Computed values

CoBr2 (space group P-3m1); BEEF-vdW; site-resolved spin magnetic moment of Co 2.50 μB [measured: ordered moment = 2.8 μB (hexagonal, for Co, neutron diffraction)]
inverse spinel CoFe2O4 (space group Imma); r²SCAN+U; site-resolved spin magnetic moment of Co 2.56 μB; site-resolved spin magnetic moment of Fe 3.96 μB
LuCo3B2 (space group P6/mmm); revPBE+D3; site-resolved spin magnetic moment of Co 0.00 μB
BaCoF4 (space group Cmc21); RPBE; site-resolved spin magnetic moment of Co 2.54 μB [measured: ordered moment = 3.4 μB (for Co, 4.7 K)]
CoCr2O4 spinel; vdW-DF3-opt2; site-resolved spin magnetic moment of Co 2.19 μB; site-resolved spin magnetic moment of Cr 2.28 μB
olivine Co2SiO4; r²SCANh; site-resolved spin magnetic moment of Co 2.62 μB [measured: ordered moment = 3.9 μB (for Co, 4.2 K, Co1 (4a) site, neutron diffraction)]
orthorhombic CoP (space group Pnma); r2SCAN; site-resolved spin magnetic moment of Co 0.32 μB
tetragonal Co2B (space group I4/mcm); r²SCAN0; site-resolved spin magnetic moment of Co 2.08 μB [measured: ordered moment = 0.764 μB (for Co, saturation magnetization)]
cattierite (CoS2); B3LYP; site-resolved spin magnetic moment of Co 1.03 μB [measured: ordered moment = 0.9 μB (pyrite, for Co, 2 K)]
trirutile CoSb2O6; B3LYP; site-resolved spin magnetic moment of Co 2.61 μB [measured: ordered moment = 3.3 μB (powder, for Co, neutron diffraction)]
monoclinic Na7Co2O6 (space group C2/c); HSE06; site-resolved spin magnetic moment of Co 2.76 μB; site-resolved spin magnetic moment of O 0.31 μB
tetragonal CoGa3 (space group P4_2/mnm); HSEsol; site-resolved spin magnetic moment of Co 0.00 μB